Computed values

Q: What does DFT-r2SCAN give for NdCoSi3 [I4mm]?
A: The crystallographic density D<sub>x</sub> is 5.88 g/cm^3, the signed distance to the hull of all other phases (positive above) is -2 meV/atom and the D(E<sub>F</sub>) is 0.34 per eV per atom.

Q: What does G₀W₀@HSE06 with spin-orbit coupling give for the indium tin sulfide In<sub>2</sub>SnS [I-42d, tetragonal]?
A: The signed inversion gap at the G0W0 level (negative when bands are inverted) is 0.29 eV and the energy margin of the topological classification (G0W0) is 0.29 eV.

Q: What does DFT-r2SCAN give for the (001) surface of RbNaZn3O4 [Cm] (remark: may be polar)?
A: The γ<sub>surf</sub> is 1.08 J/m².

Q: What does r2SCAN+U give for β-FeBiO<sub>3</sub>?
A: The E(trial's own order) − E(lowest order found, collinear or not) is 0.0 meV per magnetic atom, the stabilisation energy of non-collinear magnetic order at fixed crystal structure is 0.0 meV per magnetic atom, the energy gain of noncollinear order over the lowest collinear state is 0.0 meV per magnetic atom, the noncoplanar stabilization energy relative to the most stable coplanar or collinear spin configuration is 0.0 meV per magnetic atom, the ΔE = E(FM) − E(lowest order, noncollinear included) is 197 meV per magnetic atom and the net magnetization after relaxing the spin orientations is 0.00 T.

Task: estimate the DFT-r2SCAN result for the Fe-Ni compound Fe<sub>5</sub>Ni<sub>2</sub> [C2/m, monoclinic].
Answer: bulk modulus B<sub>0</sub> 183 GPa

Q: What does DFT-r2SCAN give for K2P [R-3m]?
A: The computed electronic band gap is 0.36 eV.

Q: What does DFT-HSE06 give for the barium manganese oxide Ba<sub>3</sub>Mn<sub>2</sub>O<sub>8</sub> [R-3m, rhombohedral]?
A: The V/N is 15.6 A^3/atom.
Measurements on it find a volume of 15.53 Å³/atom (295 K, diffraction).

Q: What does DFT-r2SCAN give for the barium magnesium fluoride BaMgF<sub>4</sub> [C2/c, monoclinic]?
A: The modulus of rigidity (G) is 26 GPa and the tensile modulus is 70 GPa.
Measurements on BaMgF4 (orthorhombic, Cmc21) find a shear modulus of 33.18 GPa (293 K, Hill average of single-crystal constants, ultrasonic pulse).

Task: estimate the r2SCAN+rVV10 result for chalcopyrite SnZnAs<sub>2</sub>(110) surface.
Answer: IP 5.08 eV

Task: estimate the r2SCAN+U result for FeAsO3 [Pnma].
Answer: largest atom-resolved magnetic moment 3.97 Bohr magnetons, magnetization 0.00 T and E(lowest non-FM order) − E(FM) -106 meV per magnetic atom

Task: estimate the r2SCAN+rVV10 result for Hg3AsBr3 [Pnma].
Answer: modulus of rigidity (G) 9.8 GPa and tensile modulus 26 GPa

Task: estimate the DFT-r2SCAN result for FeSi-type OsSi [P2<sub>1</sub>3, cubic].
Answer: total magnetic moment per atom 0.00 μ_B/atom

Q: What does DFT-r2SCAN give for the Sc-Rh-Al compound ScRh<sub>3</sub>Al<sub>2</sub> [P-3m1, trigonal]?
A: The modulus of rigidity (G) is 99.9 GPa and the tensile modulus is 255 GPa.

Task: estimate the DFT-r2SCAN result for the scandium rhodium carbide Sc<sub>3</sub>RhC<sub>4</sub> [C2/m, monoclinic].
Answer: modulus of rigidity (G) 126 GPa and tensile modulus 309 GPa

Task: estimate the DFT-r2SCAN result for Ca<sub>4</sub>LiB<sub>3</sub>N<sub>6</sub>(111) surface [Im-3m, cubic] (remark: perhaps lowered by a distortion).
Answer: γ<sub>surf</sub> 1.41 J/m²

Q: What does DD-RSH-CAM with spin-orbit coupling give for Al<sub>3</sub>AgAs<sub>2</sub>Te<sub>2</sub> [P-4m2, tetragonal]?
A: The computed electronic band gap is 1.70 eV.

Q: What does DFT-r2SCAN give for a (231)-oriented surface of Mn-Rh compound MnRh<sub>4</sub> [I4/m, tetragonal]?
A: The γ<sub>surf</sub> is 2.31 J/m².

Task: estimate the r2SCAN+DMFT at 600 K with U = 6 eV, paramagnetic result for the nickel oxide NiO [Fm-3m, cubic] (u: 6.0, double counting: following, bands: r2scan, kelvin: 600).
Answer: E<sub>g</sub> (DMFT, paramagnetic) 3.7 eV, largest long-lived local moment along one axis in paramagnetic DMFT 1.84 Bohr magnetons and max. local √⟨m_z²⟩ (DMFT) 1.88 Bohr magnetons
When NiO (rock salt, Fm-3m) is measured, the band gap is 3.7 eV.

Task: estimate the DFT-HSE06 result for AlGeSe<sub>3</sub> [P-31m, trigonal].
Answer: computed electronic band gap 1.94 eV

Q: What does DFT-PBEsol give for BaAl4 [I4/mmm]?
A: The formation energy from the elements is -0.25 eV/atom.
In the lab, it shows a formation enthalpy of -28 kcal/mol, or -0.243 eV/atom (298 K).

Task: estimate the HSEsol result for Sb<sub>2</sub>S<sub>3</sub>O<sub>10</sub> [C2/c, monoclinic].
Answer: computed electronic band gap 5.13 eV

Task: estimate the DFT-r2SCAN result for a (211)-oriented surface of lutetium iron boride LuFeB<sub>4</sub> [Pbam, orthorhombic].
Answer: γ<sub>surf</sub> 2.33 J/m²

Task: estimate the DFT-HSE06 result for Li<sub>3</sub>TeSe<sub>3</sub>Cl [R3m, rhombohedral].
Answer: computed E<sub>g</sub>^dir 2.75 eV

Task: estimate the DFT-r2SCAN result for a (20-21)-oriented surface of praseodymium iridium silicide Pr<sub>2</sub>IrSi<sub>3</sub> [P6/mmm, hexagonal].
Answer: work function φ 3.73 eV